First-principles data

Experiment gives GaN (P63mc) a volume of 11.52 Å³/atom (diffraction). Calculations on rock-salt gallium(III) nitride with WC yield a cell volume per atom of 9.6 Å³ per atom.
With r²SCAN, we obtain for MgSbBiS in P4/nmm (at 3 GPa) a density of states within about 0.2 eV of the Fermi energy of 0.131 states/eV per atom.
With r²SCAN, we obtain for CNTaW in Pmm2 (remark: doubtful: it includes the strain energy of another functional's geometry) a formation energy per atom of -0.67 eV atom⁻¹.
Calculations on Pt3Pd3Sb2 in I-4m2 with MACE-MPA-0 (machine-learned potential) yield an elastic stiffness constant C44 of 41.14 GPa.
With r²SCAN, we obtain for GeSi3C3Sn in Pm (+0.75% uniaxial strain along [001]) a cell volume per atom of 14.1 Å³ per atom.
With MACE-MPA-0 (machine-learned potential), we obtain for Al2HfO6Sr in P4/mmm a cell volume per atom of 10.3 Å³ per atom.
With PBEsol, we obtain for Cd4SSeTe2 in Pm a Hill shear modulus of 14.06 GPa and a VRH Young's modulus of 38.34 GPa.
With PW91, we obtain for MoN2W in P3m1 a calculated E_gap of 0.00 eV.
Calculations on Ag3Co3Fe2 in P4mm (+1.5% uniaxial strain along [001], other dimensions held) with PBEsol yield an average nearest-neighbor distance of 2.515 Å, a shortest Co nearest-neighbour distance of 2.402 Å and a maximum distance from Co to its first-shell neighbors of 2.745 Å.
Calculations on ZrPtS4 in C2/m with r²SCAN (remark: doubtful: it includes the strain energy of another functional's geometry) yield a formation energy per atom of -1.04 eV atom⁻¹.
With PBE, we obtain for H2NbSc in Pmmm a formation energy per atom of -0.31 eV atom⁻¹.
Measurements on Ta2O5 (Pmmm) find a volume of 12.73 Å³/atom (diffraction). With r²SCAN, we obtain for tantalum(V) oxide in Pmm2 a cell volume per atom of 12.5 Å³ per atom.
Calculations on magnesium cobaltite in Pmmn with PBEsol (remark: doubtful: it includes the strain energy of another functional's geometry) yield a formation energy per atom of -1.52 eV atom⁻¹.
Calculations on CaCdO2 in P4/mmm with PBE (remark: doubtful: it includes the strain energy of another functional's geometry) yield a formation energy per atom of -1.97 eV atom⁻¹.
Calculations on As2BaNiPd in I-4m2 (-0.5% biaxial strain in the (110) plane) with MACE-MPA-0 (machine-learned potential) yield a cell volume per atom of 21.5 Å³ per atom.
Calculations on AgMo2Pt in Pmm2 with PBEsol (remark: doubtful: it includes the strain energy of another functional's geometry) yield a formation energy per atom of 0.09 eV atom⁻¹.
Calculations on Hf2KO6Sc in Amm2 with revTPSS yield a calculated E_gap of 3.55 eV.
Calculations on Au4Cu3PdSn4 in C2/m with r²SCAN yield a density of states within about 0.4 eV of the Fermi energy of 0.316 states/eV per atom.
With LDA, we obtain for gray tin (elemental tin) (-0.5% biaxial strain in the (001) plane) a density of states within about 0.2 eV of the Fermi energy of 0.076 states/eV per atom.
Calculations on MoO9Te2 in Cmmm with SevenNet-l3i5 (machine-learned potential) yield a Hill shear modulus of 97.33 GPa and a VRH Young's modulus of 234.6 GPa.
With LDA, we obtain for MoReSe8W2 in P3m1 a total magnetic moment per atom of 0.00 μ_B/atom.
With PBE+U, we obtain for HgNiO7P2 in C2/c a lattice parameter a of 14.52 Å, a b-axis lattice constant of 4.851 Å, a c of 8.940 Å and a cell angle beta (conventional cell) of 101.1 deg.
With PBEsol, we obtain for GeSi3C4 in P3m1 (-1% biaxial strain in the (0001) plane) a strain perpendicular to the (0001) plane of 0.228 %.
Calculations on MgS5Zn4 in R3m (+1% biaxial strain in the (0001) plane) with LDA yield a conduction-band effective mass of 0.18 m0.
As measured, unstrained Co (P63/mmc) has a volume of 11.07 Å³/atom (diffraction). With MEAM (force field), we obtain for hcp cobalt metal in P63/mmc (+0.8% biaxial strain in the (0001) plane) a cell volume per atom of 11.2 Å³ per atom.
With PBEsol, we obtain for Au2CuInSn4 in Pmn21 (at 1 GPa) a maximum distance from Sn to its first-shell neighbors of 3.497 Å and a ΔV/V of -1.347 %.
With r²SCAN, we obtain for MoVS3Se in P3m1 (-3.6% biaxial strain in the (0001) plane) a total magnetic moment per atom of 0.15 μ_B/atom.
Calculations on C5Si11 in Pm with PET-MAD-S 1.6 (machine-learned potential) yield a formation energy per atom of 0.52 eV atom⁻¹.
Calculations on CrLiRu2 in Fm-3m (+1% biaxial strain in the (001) plane) with PBE yield a density of states within about 0.2 eV of the Fermi energy of 0.825 states/eV per atom, a mean Fermi velocity ⟨v_F⟩ of 3.416 10⁵ m/s, a strain energy of 2.052 meV per atom and an average in-plane stress (tensile positive) of 2.850 GPa.
With PBEsol, we obtain for HfIn2MgO6 in P-3m1 (+0.75% uniaxial strain along [11-20]) a cell volume per atom of 12.6 Å³ per atom.
Calculations on Cd3O8Sc2Sn in Cm (+3% uniaxial strain along [001]) with PBEsol yield a conduction-band effective mass of 0.30 m0.
With PBE, we obtain for Mn3Ni2Si in Fd-3m a total magnetic moment per atom of 1.85 μ_B/atom.